DFT results

Task: estimate the DFT (r2SCAN) result for TiSe [Pnma].
Answer: lattice parameter along the a axis 6.457 Å, lattice parameter b 3.480 Å, c lattice constant 6.238 Å, calculated density 6.010 g/cm^3, average nearest-neighbor distance ⟨d$_{NN}$⟩ 2.531 Å and closest atom–atom distance 2.531 Å
Experiment gives it a = 6.462, b = 3.494, c = 6.222 Å (diffraction, on the paper's own axes).

Task: estimate the DFT (r2SCAN) result for a magnesium atom occupying a zinc lattice site in Ca$_3$MnO$_6$Zn [No. 167] (1 out of 4) (remark: not the ground state).
Answer: lattice parameter along the a axis 9.112 Å, c lattice constant 10.56 Å, avg. dopant–NN distance (6 neighbors) 2.120 Å and volume change per atom -0.079 %